Calculations on Mg4SnPbO8 (F-43m) with PBE yield a volume of 12 Å^3/atom.
With PBEsol, we obtain for Hf5ScFeSb2 (Amm2) a volume of 20 Å^3/atom.
Calculations on InGaAlSb3 (Imm2, orthorhombic) with PET-OMAD-S (machine-learned potential) yield a volume of 31 Å^3/atom.
Measurements on YVO4 (I41/amd) find a volume of 13.28 Å³/atom (diffraction). Calculations on scheelite-type YVO4 with PBEsol yield a volume of 12 Å^3/atom.
Calculations on Zn6TeS2Se3 (C2, monoclinic) with PBE+D3 yield a volume of 23 Å^3/atom.
Calculations on In2ScGaAl2N6 (Cm) with PBEsol yield a volume of 13 Å^3/atom.
With SevenNet-l3i5 (machine-learned potential), we obtain for Hf3As2 (C2/m) a volume of 20 Å^3/atom.
With PBE, we obtain for Ga2AlAsSb2 (Imm2, orthorhombic) a volume of 28 Å^3/atom.
Calculations on Ni3Sn-type LaAl3 (P63/mmc, hexagonal) with PBEsol yield a volume of 22 Å^3/atom.
In the lab, CuCo2S4 (Fd-3m) shows a volume of 15.14 Å³/atom (diffraction). With LDA, we obtain for CuCo2S4 (Fd-3m, cubic) a volume of 14 Å^3/atom.
With PBE, we obtain for Pd4AsP3Br4 (P1, triclinic) a volume of 22 Å^3/atom.
Calculations on hexagonal Pd2Ge (P-62m, hexagonal) with MACE-MPA-0 (machine-learned potential) yield a volume of 15 Å^3/atom.
Calculations on Ta3Nb4W (Pmmm, orthorhombic) with optB88-vdW yield a volume of 18 Å^3/atom.
In experiments on AlSb (F-43m), the volume is 28.86 Å³/atom (diffraction). With PET-OMAD-S+D3(BJ) (machine-learned potential), we obtain for zinc-blende AlSb a volume of 28 Å^3/atom.
Calculations on ordered Cd0.5Hg0.5Se (P3m1, trigonal) with MACE-MPA-0+D3(BJ) (machine-learned potential) yield a volume of 29 Å^3/atom.
In the lab, AlAs (F-43m) shows a volume of 22.67 Å³/atom (diffraction). With LAK, we obtain for zinc-blende AlAs (F-43m, cubic) a volume of 24 Å^3/atom.
With PET-OMat-S (machine-learned potential), we obtain for ordered CoSi0.25Ge0.75 (Im-3m, cubic) a volume of 12 Å^3/atom.
With PBE, we obtain for Al2CS (R-3m, rhombohedral) a volume of 12 Å^3/atom.
With rigid-ion Morse (force field), we obtain for SnGeSi4O12 (C2, monoclinic) a volume of 14 Å^3/atom.
With MACE-MPA-0 (machine-learned potential), we obtain for SrPbHfTiO6 (Pmmm, orthorhombic) a volume of 13 Å^3/atom.
Calculations on Pd2Au3Ag (C2/m) with PBEsol yield a volume of 16 Å^3/atom.
Measurements on Ga2O3 (C2/m) find a volume of 10.44 Å³/atom (273 K, diffraction). Calculations on monoclinic Ga2O3 with PBEsol yield a volume of 11 Å^3/atom.
With PET-OMAD-S (machine-learned potential), we obtain for Ba2InBi (Amm2) a volume of 40 Å^3/atom.
Experimentally, MoN (P63mc) has a volume of 10.01 Å³/atom (diffraction). Calculations on MoN (P63/mmc, hexagonal) with PBE yield a volume of 10 Å^3/atom.